DFT results

WMo4Si3 (I4/mcm), [100], [001] shear strain component = +0.75%
functional: r²SCAN
density of states N(E) averaged over approximately EF ± 0.4 eV: 0.616 states/eV per atom
energy relative to the unstrained structure: 0.273 meV per atom
shearing stress (τ): 0.834 GPa

C12H16CdN2S8 (C2/m)
functional: DSH
theoretical energy gap: 3.6 eV

Ir3RhCo6 (P3m1)
functional: HSE06
remark: doubtful: the cell isn't fully relaxed
volume per atom: 13 Å^3/atom

Ta2CrWN2 (P21/m)
functional: PBEsol
density of states N(E) averaged over approximately EF ± 0.4 eV: 0.316 states/eV per atom

Sc2AsSb (R-3m)
functional: MACE-MPA-0 (machine-learned potential)
formation energy per atom: -1.1 eV/atom

C7H3F2As (P21/m), at p = 2 GPa
functional: rVV10
electron effective mass m*: 2.03 m₀

ZnGaF5 (Immm), -3% uniaxial strain along [100]
functional: HSE06
remark: doubtful: two programs disagree under PBEsol
energy relative to the unstrained structure: 8.288 meV per atom

AuBr3 (R-3m)
functional: LDA
density of states N(E) averaged over approximately EF ± 0.2 eV: 0.470 states/eV per atom
average vF: 2.447 10⁵ m/s

ZrGeO4 (P4/nbm), +2% (001) biaxial strain
functional: rev-vdW-DF2
energy relative to the unstrained structure: 10.09 meV per atom
direction-averaged in-plane stress σip (positive for tension): 7.936 GPa

Zn7PbSe7Te (P3m1)
functional: PET-OMAD-S (machine-learned potential)
remark: without LO-TO splitting
maximum zone-center phonon frequency (no LO-TO splitting): 231 cm-1

Zn5SeTe4 (Cm)
functional: evGW0@r2SCAN
theoretical minimum direct band gap: 2.446 eV

NiCo6Ge (P-6m2), -0.75% (0001) biaxial strain
functional: HSE06
remark: doubtful: the run may have ended in a false, metastable or unconverged electronic or spin state
magnetic moment: 1.4 Bohr magnetons per atom

AgTlO2 (R-3m), (11-20) plane strained biaxially by +3.6%, remaining dimensions unchanged
functional: LDA
density of states N(E) averaged over approximately EF ± 0.2 eV: 0.272 states/eV per atom
average vF: 2.256 10⁵ m/s
energy relative to the unstrained structure: 34.56 meV per atom
direction-averaged in-plane stress σip (positive for tension): 8.848 GPa

CO2 (Cmce)
functional: M06-HF
theoretical minimum direct band gap: 15.69 eV
optical transition energy (median): 20.04 eV

NaBiSn2O6 (C2/m)
functional: r²SCAN
volume per atom: 16 Å^3/atom

PbMnWO6 (P312), constrained to the BaMnWO6 lattice
functional: MACE-MPA-0 (machine-learned potential)
GH: 31.37 GPa
E_Hill: 80.95 GPa
elastic constant C11: 162.1 GPa
elastic constant C12: 61.38 GPa
elastic constant C13: 20.86 GPa
elastic constant C33: 88.82 GPa

TiBi2Sb (Cmc21)
functional: HSE06
elastic Debye temperature θD: 229.4 K

GaAl2BP4 (Imm2)
functional: r²SCAN
formation energy per atom: -0.1 eV/atom

MoFe3Te4 (P-43m)
functional: r²SCAN
remark: doubtful
theoretical energy gap: 0.0 eV

Cs3NiO2 (P42/mnm)
functional: HSE06
largest local spin magnetic moment μ_spin: 0.950 Bohr magnetons

PtNi3Cu3Al (R3m)
functional: HSE06
volume per atom: 12 Å^3/atom

Co5Pd4Ni (P3m1), +2% uniaxial strain along [1-100]
functional: PBEsol
remark: doubtful
magnetic moment: 1.1 Bohr magnetons per atom

SrO6Br2 (C2/c), on the lattice of BaO6Br2
functional: AM05
remark: doubtful
electron effective mass m*: 1.34 m₀

SrCu2O3 (Cmmm), uniaxial [001] strain of +3%, laterally clamped
functional: LDA
density of states N(E) averaged over approximately EF ± 0.2 eV: 0.307 states/eV per atom

C6H12N3OP (R3m)
functional: PBEsol
theoretical minimum direct band gap: 4.043 eV

TaMoNiAl (F-43m)
functional: r2SCAN+rVV10
volume per atom: 15 Å^3/atom

ordered Zr2AgZn0.75Hg0.25 (Immm)
functional: PBEsol
theoretical density: 8.624 g/cc
avg. NN distance rNN: 2.941 Å
cell parameter a: 6.006 Å
cell length b: 8.372 Å
lattice constant c: 11.93 Å
mean Ag-site bond distance (CN = 12): 2.982 Å

beta-GaSe (P63/mmc), uniaxial [0001] strain of +1%, laterally clamped
functional: B3LYP
theoretical minimum direct band gap: 2.268 eV
optical transition energy (median): 5.935 eV
expt.: unstrained GaSe (P63/mmc): smallest direct gap = 1.97 eV (powder, diffuse reflectance)

WMo2Se6 (P-6m2), -1.5% (0001) biaxial strain
functional: HSE06+D3
theoretical minimum direct band gap: 2.029 eV
energy relative to the unstrained structure: 7.290 meV per atom
direction-averaged in-plane stress σip (positive for tension): -3.737 GPa

tetragonal perovskite SrRuO3 (I4/mcm), at p = 4.5 GPa
functional: r²SCAN
magnetic moment: 0.4 Bohr magnetons per atom
expt.: SrRuO3 (GdFeO3-type orthorhombic perovskite, Pnma) at ambient pressure: saturation moment per atom = 0.32 μB (approximate)

CaV7O12 (Im-3)
functional: PBEsol+SOC
magnetic moment: 0.6 Bohr magnetons per atom

LiSb3O8 (P21/c)
functional: PBEsol
lowest zone-center optical phonon frequency (negative if imaginary): 59.72 cm-1
mean clamped-ion dielectric constant: 4.634
isotropically averaged refractive index n(λ → ∞): 2.153